Computed values

Calculations on cubic Sr$_2$TiSnO$_6$ (Fm-3m) with PBEsol (remark: without LO-TO splitting) yield a highest zone-center phonon of 821 cm-1.

With MACE-MPA-0 (machine-learned potential), we obtain for Zr3Nb3C4 (P3m1) (remark: without LO-TO splitting) a highest zone-center phonon of 549 cm-1.

With PBE, we obtain for tetragonal InGa$_3$Al$_2$N$_6$ (P-4m2) (-0.75% biaxial strain in the (110) plane) (remark: without LO-TO splitting) a highest zone-center phonon of 753 cm-1.

Calculations on Sr2HfNbO6 (I4/m) with SevenNet-0 (machine-learned potential) (remark: without LO-TO splitting) yield a highest zone-center phonon of 700 cm-1.

Calculations on tetragonal PNbS$_4$ (I-4) (-2% biaxial strain in the (001) plane) with PBEsol (remark: without LO-TO splitting) yield a highest zone-center phonon of 434 cm-1.

With r²SCAN, we obtain for α′-gallium(III) sulfide (Cc) (remark: without LO-TO splitting) a highest zone-center phonon of 405 cm-1. In experiments on it, the highest zone-centre phonon is 407 cm⁻¹ (powder, Raman scattering).

With MACE-MPA-0 (machine-learned potential), we obtain for monoclinic LiCu$_7$O$_4$ (C2/m) (remark: without LO-TO splitting) a highest zone-center phonon of 723 cm-1.

With PET-OMat-S (machine-learned potential), we obtain for rhombohedral TaZr$_3$N$_4$ (R-3m) (remark: without LO-TO splitting) a highest zone-center phonon of 513 cm-1.

Calculations on gamma-magnesium orthosilicate (-0.8% uniaxial strain along [110]) with PBEsol (remark: without LO-TO splitting) yield a highest zone-center phonon of 815 cm-1. Experiment gives unstrained Mg2SiO4 (Fd-3m) a highest zone-centre phonon of 834 cm⁻¹ (Raman).

With r²SCAN, we obtain for tetragonal SiS2 (I-42d) (-3% uniaxial strain along [100]) (remark: without LO-TO splitting) a highest zone-center phonon of 548 cm-1. In the lab, unstrained SiS2 (bulk chain structure of edge-sharing tetrahedra, Ibam) shows a highest zone-centre phonon of 630 cm⁻¹ (Raman).

Calculations on trigonal indium arsenate (P3$_1$21) with MACE-MPA-0 (machine-learned potential) (remark: without LO-TO splitting) yield a highest zone-center phonon of 875 cm-1.

With PBEsol, we obtain for trigonal MgCuNF (P3m1) (remark: without LO-TO splitting) a highest zone-center phonon of 697 cm-1.

With PBEsol, we obtain for trigonal GaAl$_2$ (P-3m1) (remark: without LO-TO splitting) a highest zone-center phonon of 272 cm-1.

With GFN1-xTB (tight binding), we obtain for cubic ordered Si$_{0.125}$Ge$_{0.875}$ (P-43m) (+0.8% biaxial strain in the (111) plane) (remark: without LO-TO splitting) a highest zone-center phonon of 303 cm-1.

Calculations on tetragonal PtCuAl$_4$ (P4/mmm) with PBE (remark: without LO-TO splitting) yield a highest zone-center phonon of 332 cm-1.

Calculations on cubic HfRuSi (F-43m) with SevenNet-l3i5 (machine-learned potential) (remark: without LO-TO splitting) yield a highest zone-center phonon of 253 cm-1.

Calculations on B1 magnesium sulfide with r²SCAN (remark: without LO-TO splitting) yield a highest zone-center phonon of 237 cm-1. In the lab, it shows a highest zone-centre phonon of 240 cm⁻¹ (infrared spectroscopy).

Calculations on tetragonal Ti$_2$CO$_2$ (I-4m2) (+1% uniaxial strain along [100]) with PET-MAD-S 1.6 (machine-learned potential) (remark: without LO-TO splitting) yield a highest zone-center phonon of 749 cm-1.

Calculations on orthorhombic ordered Ge$_{0.5}$Si$_{0.5}$O$_2$ (Cmmm) with rigid-ion Morse (force field) (remark: without LO-TO splitting) yield a highest zone-center phonon of 1003 cm-1.

With PET-MAD-S 1.6 (machine-learned potential), we obtain for pyrite-type PdS2 (Pa-3) (remark: without LO-TO splitting) a highest zone-center phonon of 470 cm-1. Experimentally, PdS2 (Pbca) has a highest zone-centre phonon of 482 cm⁻¹ (film, 10 nm, polarized Raman).

Calculations on tetragonal ordered Si$_{0.5}$Ge$_{0.25}$Sn$_{0.25}$ (P-4m2) with revPBE (remark: without LO-TO splitting) yield a highest zone-center phonon of 364 cm-1.

With r²SCAN, we obtain for MoSiC2 (P3m1) (-1.5% uniaxial strain along [0001]) (remark: without LO-TO splitting) a highest zone-center phonon of 795 cm-1.

With optB88-vdW, we obtain for a 2D form of SnPtSe$_4$ (remark: without LO-TO splitting) a highest zone-center phonon of 226 cm-1.

With rev-vdW-DF2, we obtain for a 2D form of PtSSe (remark: without LO-TO splitting) a highest zone-center phonon of 317 cm-1.